Calculated properties

Q: What does GGA-PBEsol give for CaGe2MnRu [No. 119] (spiral magnetic structure, 120° turn angle)?
A: The density of states within about 0.4 eV of the Fermi level is 0.670 states/eV per atom, the largest spin moment on one atom is 2.625 μB and the energy relative to the parallel start is 153.8 meV per Mn atom.

Q: What does r²SCAN give for BNi2Pd [No. 63] (under biaxial strain of +1% in the (001) plane)?
A: The volume is 10.3 Å³ per atom.

Q: What does PET-MAD-S 1.6 (machine-learned potential) give for ordered AlP0.4As0.6 [No. 119]?
A: The bulk modulus is 72 GPa.

Task: estimate the GGA-PBEsol result for yttrium oxyfluoride [No. 194].
Answer: energy of formation -3.72 eV per atom
In experiments on YOF (R-3m), the formation enthalpy is -1235 kJ/mol (powder, 298 K, oxide melt drop solution calorimetry).

Q: What does MS1 give for Co4NiAl5 [P4/mmm]?
A: The density of states within about 0.2 eV of the Fermi level is 0.465 states/eV per atom.

Q: What does PET-OMat-S (machine-learned potential) give for Be2CdZn2Se5 [I-4m2]?
A: The elastic constant C44 is 35.40 GPa, the Poisson's ratio (Hill average) is 0.287, the longitudinal speed of sound in a polycrystal is 4.457 km/s, the transverse speed of sound in a polycrystal is 2.434 km/s and the elastic Debye temperature is 288.1 K.

Task: estimate the HSE result for CoPdRh6 [No. 123] (remark: doubtful: it includes the strain energy of another functional's geometry).
Answer: energy of formation 0.00 eV per atom

Q: What does MACE-MPA-0 (machine-learned potential) give for S3SrY2 [No. 164] (33% unlike-species pairs, P3m1 ordering)?
A: The volume is 23.1 Å³ per atom.

Q: What does HSE give for BGaN2 [No. 115] (uniaxially strained by +1% along [110]) (remark: doubtful: the result may have an error that comes from the set-up or the analysis)?
A: The mean electron mass is 0.44 electron masses.

Q: What does r²SCAN give for AlMn3V2 [No. 123] (remark: doubtful)?
A: The energy of formation is -0.30 eV per atom.

Q: What does rev-vdW-DF2 give for W3S2Te4 [P3m1]?
A: The density is 8.887 g/cm³, the mean distance to the nearest neighbour is 2.636 Å, the lattice constant a is 3.399 Å, the lattice constant c is 21.02 Å and the mean distance from the W site to its 6 nearest neighbours is 2.636 Å.

Q: What does HSE give for K2S6TaZr [No. 225]?
A: The Poisson's ratio (Hill average) is 0.278, the longitudinal speed of sound in a polycrystal is 5.946 km/s, the transverse speed of sound in a polycrystal is 3.295 km/s and the elastic Debye temperature is 379.4 K.